Computed values

Task: estimate the DFT (PBE) result for L10 PdZn in No. 123 (+1.6% uniaxial deformation along [001]) (remark: without LO-TO splitting).
Answer: highest Γ-point phonon frequency 180 cm-1

Task: estimate the DFT (PBEsol) result for ordered Ge₀.₂₅Si₀.₇₅ in No. 115 (remark: without LO-TO splitting).
Answer: highest Γ-point phonon frequency 488 cm-1
Experiment gives Ge0.25Si0.75 (diamond-type random alloy, Fd-3m) a highest zone-centre phonon of 502 cm⁻¹ (film, 300 K, Raman scattering).

Q: What does PET-OMat-S (machine-learned potential) give for ScRu3C in Pm-3m (remark: without LO-TO splitting)?
A: The highest Γ-point phonon frequency is 507 cm-1.

Q: What does MACE-MPA-0 (machine-learned potential) give for CoAg₂Al₃ in No. 156 (remark: without LO-TO splitting)?
A: The highest Γ-point phonon frequency is 293 cm-1.

Task: estimate the MACE-MPA-0 (machine-learned potential) result for CdSc₂Si₂O₈ in No. 165 (remark: without LO-TO splitting).
Answer: highest Γ-point phonon frequency 1043 cm-1

Q: What does PET-OMAD-S (machine-learned potential) give for ordered In₀.₅Ga₀.₅N in No. 115 (remark: without LO-TO splitting)?
A: The highest Γ-point phonon frequency is 607 cm-1.

Task: estimate the PET-OMat-S (machine-learned potential) result for ordered Na₀.₅Li₀.₅Cl in No. 123 (remark: without LO-TO splitting).
Answer: highest Γ-point phonon frequency 227 cm-1

Task: estimate the PET-OMat-S (machine-learned potential) result for CdHgZn3Te5 in Cm (remark: without LO-TO splitting).
Answer: highest Γ-point phonon frequency 171 cm-1

Q: What does DFT (PBE) give for Lu in No. 194 (uniaxially strained by -2.25% along [0001], zero transverse strain) (remark: without LO-TO splitting)?
A: The highest Γ-point phonon frequency is 132 cm-1.

Task: estimate the SevenNet-0 (machine-learned potential) result for SrZrGaSb in Amm2 (remark: doubtful: it relaxed to a cell whose proportions differ from the given one's by over 8%; without LO-TO splitting).
Answer: highest Γ-point phonon frequency 200 cm-1

Q: What does DFT (PBE) give for PbBi in No. 225 (remark: without LO-TO splitting)?
A: The highest Γ-point phonon frequency is 63 cm-1.

Task: estimate the rev-vdW-DF2 result for AlBN₂ in No. 51 (external pressure of 3 GPa) (remark: without LO-TO splitting).
Answer: highest Γ-point phonon frequency 1269 cm-1

Q: What does Stillinger-Weber (force field) give for HgZnSSe in No. 160 (remark: without LO-TO splitting)?
A: The highest Γ-point phonon frequency is 425 cm-1.

Q: What does PW91 give for wurtzite GaSb in No. 186 (-1.5% uniaxial deformation along [112̄0]) (remark: doubtful: differences from other cells or methods may come from unequal k-meshes, smearings or other settings; without LO-TO splitting)?
A: The highest Γ-point phonon frequency is 221 cm-1.
As measured, unstrained GaSb (zinc blende, F-43m) has a highest zone-centre phonon of 225.6 cm⁻¹ (Raman scattering).

Task: estimate the PET-OMAD-S (machine-learned potential) result for SiPdGe in No. 129 (remark: without LO-TO splitting).
Answer: highest Γ-point phonon frequency 328 cm-1

Task: estimate the DFT (r2SCAN) result for AgSn in No. 221 (remark: without LO-TO splitting).
Answer: highest Γ-point phonon frequency 74 cm-1